PBE0@PBE gives HfSSe (P3m1) (-0.5% (0001) biaxial strain) a computed minimum vertical band gap of 3.145 eV.

GGA-PBE gives Ga3AsSb2 (I-4m2) (+2.4% uniaxial strain along [001]) (remark: without LO-TO splitting) a highest optical phonon frequency at Γ of 231 cm⁻¹.

GGA-PBE predicts that Pb2Zr2N3F3 (Pmmm) (at 15 GPa) has a unit cell dimension a of 3.947 Å, a cell parameter along the b axis of 4.131 Å, a unit-cell edge length c of 8.519 Å, a ρ_calc of 8.318 g cm⁻³, a ⟨dNN⟩ of 2.210 Å and a distance from fluorine to the closest atom in its first coordination shell of 2.057 Å.

PBE+D3 gives CuPt-ordered In2PAs (remark: without LO-TO splitting) a highest optical phonon frequency at Γ of 299 cm⁻¹.

PBE+D3(BJ) predicts that Ga5Al3Te8 (P3m1) has an E_form of -0.3 eV atom⁻¹.

GGA-PBE gives BaSrHfSnO6 (F-43m) (remark: doubtful: it includes the strain energy of another functional's geometry) an E_form of -2.7 eV atom⁻¹.

GGA-PBE gives HfZrO4 (Pmn21) (remark: doubtful: it includes the strain energy of another functional's geometry) an E_form of -3.5 eV atom⁻¹.

PET-OMat-S (machine-learned potential) predicts that NbMoNi4Al2 (P4/mmm) has a cell volume per atom of 13 Å^3/atom.

GGA-PBE predicts that TiSi2C3 (P63mc) has a lowest optical phonon frequency at Γ (imaginary shown as negative) of 58.42 cm⁻¹.

GGA-PBEsol predicts that Ba2F2ClI (P4mm) (+1% uniaxial strain along [110]) has a static dielectric constant of 9.

PET-OMat-S (machine-learned potential) gives anatase-type SnO2 (I41/amd) (+3% uniaxial strain along [001], other dimensions held) an energy relative to the unstrained structure of 7.123 meV atom⁻¹ and an axial stress under uniaxial loading (tensile positive) of 5.257 GPa.

MACE-MPA-0 (machine-learned potential) predicts that W2CoNi (P4/mmm) (remark: not the ground state) has a c11 of 240.4 GPa, a c12 of 368.8 GPa, a c13 of 184.7 GPa, a c33 of 452.9 GPa and a c44 of 90.08 GPa.

HSE06@PBE gives MgZn2Te3 (P3m1) a computed E_gap of 2.3 eV.

PET-OMAD-S (machine-learned potential) predicts that Sn2PbSi (R3m) has a cell volume per atom of 32 Å^3/atom.

HSE06+D3(BJ) predicts that Al4PAs3 (Cm) has a computed E_gap of 2.1 eV.

LDA gives tetragonal BaNi2As2 (+1.5% (001) biaxial strain) a cell volume per atom of 19 Å^3/atom.

PBE+D3(BJ) predicts that Mo4SSe6Te (Pm) (+3% axial strain in the [010] direction) has a distance from S to its farthest first-shell neighbor of 2.429 Å and an average transverse strain of -0.579 %.

PET-OMat-S (machine-learned potential) predicts that Au3Zn (Pm-3m) has a cell volume per atom of 17 Å^3/atom. In the lab, Au3Zn (Cmce) shows a volume of 16.26 Å³/atom (diffraction).

GGA-PBEsol gives InScN2 (P3m1) a cell volume per atom of 15 Å^3/atom.

r2SCAN+rVV10 predicts that PtSeTe (P-3m1) (P-3m1 ordering, 25% unlike pairs) (remark: doubtful: it includes the strain energy of another functional's geometry) has a relative energy taking the P-3m1 atomic ordering with 50% unlike-species pairs as zero of 7.663 meV atom⁻¹.

r²SCAN predicts that AgFeHf2F11 (C2/m) has a max. atomic spin moment ms of 3.740 μB.

PBE0@PBE predicts that a sheet of CdTeMoO6 (+1.5% in-plane uniaxial strain perpendicular to the shortest lattice vector) has an IP of 9.3 eV.

GGA-PBEsol gives Sr2ZrRuO6 (I4/m) (-4.5% (001) biaxial strain) an electron spin polarization in an energy window around EF of -80.31 %, a max. atomic spin moment ms of 1.364 μB, an energy relative to the unstrained structure of 58.19 meV atom⁻¹ and an average of the two in-plane principal stresses (tension taken as positive) of -16.65 GPa.

GGA-PBE predicts that Sn3SiGe4 (P3m1) (+2% uniaxial strain along [0001]) has an average transverse strain of -0.394 %.